DFT results

Experimentally, PbI2 (CdI2 type, P-3m1) has a bulk modulus of 14.71 GPa (298 K, isothermal, Hill average from single-crystal constants, Brillouin scattering).
Q: What does r2SCAN+rVV10 give for 6R-lead iodide?
A: The highest mode slope is 4.7 cm-1/GPa, the highest mode Gruneisen parameter is 0.60, the least Gruneisen parameter of modes from 50 cm-1 is 0.6 and the bulk modulus is 14 GPa.

Task: estimate the r²SCAN result for Mg2SnGeN4 (Pmn21).
Answer: highest mode slope 5.6 cm-1/GPa, highest mode Gruneisen parameter 1.13, least Gruneisen parameter of modes from 50 cm-1 -0.7 and bulk modulus 148 GPa

Task: estimate the r2SCAN+rVV10 result for Ga2GeTe (I-42d).
Answer: highest mode slope 6.1 cm-1/GPa, highest mode Gruneisen parameter 1.15, least Gruneisen parameter of modes from 50 cm-1 -1.5 and bulk modulus 56 GPa

Task: estimate the r2SCAN+rVV10 result for MgCdZn2Te4 (I-42m).
Answer: highest mode slope 10.3 cm-1/GPa, highest mode Gruneisen parameter 1.71, least Gruneisen parameter of modes from 50 cm-1 -0.8 and bulk modulus 46 GPa

Q: What does r²SCAN give for MnFe6Ge6 (P6/mmm)?
A: The highest mode slope is 6.4 cm-1/GPa, the highest mode Gruneisen parameter is 2.39, the least Gruneisen parameter of modes from 50 cm-1 is 0.77 and the bulk modulus is 124 GPa.

In experiments on BaBiO3 (C2/m), the bulk modulus is 157 GPa (high-pressure X-ray diffraction).
Task: estimate the r²SCAN result for monoclinic BaBiO3 (C2/m).
Answer: highest mode slope 5.9 cm-1/GPa, highest mode Gruneisen parameter 1.35, least Gruneisen parameter of modes from 50 cm-1 0.55 and bulk modulus 118 GPa

Q: What does r²SCAN give for MgZrN2 (I41/amd)?
A: The highest mode slope is 2.7 cm-1/GPa, the highest mode Gruneisen parameter is 0.95, the least Gruneisen parameter of modes from 50 cm-1 is 0.95 and the bulk modulus is 193 GPa.

Experiment gives ZnTe (F-43m) a bulk modulus of 51 GPa (zincblende).
Q: What does r2SCAN+rVV10 give for zinc telluride (ZnTe)?
A: The highest mode slope is 5.9 cm-1/GPa, the highest mode Gruneisen parameter is 1.72, the least Gruneisen parameter of modes from 50 cm-1 is 1.72 and the bulk modulus is 52 GPa.

Q: What does r²SCAN give for Pt3Sb (I4/mmm)?
A: The highest mode slope is 1.9 cm-1/GPa, the highest mode Gruneisen parameter is 2.10, the least Gruneisen parameter of modes from 50 cm-1 is 1.5 and the bulk modulus is 184 GPa.

Q: What does r²SCAN give for Fe5Ga (Cmmm)?
A: The highest mode slope is 2.9 cm-1/GPa, the highest mode Gruneisen parameter is 1.52 and the bulk modulus is 158 GPa.

Q: What does r²SCAN give for BaMnAsF (P4/nmm)?
A: The highest mode slope is 5.8 cm-1/GPa, the highest mode Gruneisen parameter is 1.14, the least Gruneisen parameter of modes from 50 cm-1 is 0.9 and the bulk modulus is 53 GPa.

In experiments on HfO2 (Pnma), the bulk modulus is 340 GPa (PbCl2 type).
Q: What does r²SCAN give for cotunnite hafnium oxide (Pnma)?
A: The highest mode slope is 3.0 cm-1/GPa, the highest mode Gruneisen parameter is 1.06 and the bulk modulus is 248 GPa.

In the lab, MgTa2O6 (P42/mnm) shows a bulk modulus of 205.8 GPa (powder, high-pressure synchrotron X-ray diffraction).
Q: What does r²SCAN give for magnesium tantalate (MgTa2O6) (Pbcn)?
A: The highest mode slope is 3.9 cm-1/GPa, the highest mode Gruneisen parameter is 0.67, the least Gruneisen parameter of modes from 50 cm-1 is -0.9 and the bulk modulus is 155 GPa.

Q: What does r²SCAN give for SmMgIn (P-62m)?
A: The highest mode slope is 7.5 cm-1/GPa, the highest mode Gruneisen parameter is 1.60, the least Gruneisen parameter of modes from 50 cm-1 is 0.9 and the bulk modulus is 56 GPa.

Q: What does r²SCAN give for BaCa(O2)2 (P-1)?
A: The highest mode slope is 6.8 cm-1/GPa, the highest mode Gruneisen parameter is 0.59, the least Gruneisen parameter of modes from 50 cm-1 is -0.05 and the bulk modulus is 81 GPa.

Task: estimate the r2SCAN+U result for WSi2O6 (C2/c).
Answer: highest mode slope 5.6 cm-1/GPa, highest mode Gruneisen parameter 0.55, least Gruneisen parameter of modes from 50 cm-1 -5.5 and bulk modulus 111 GPa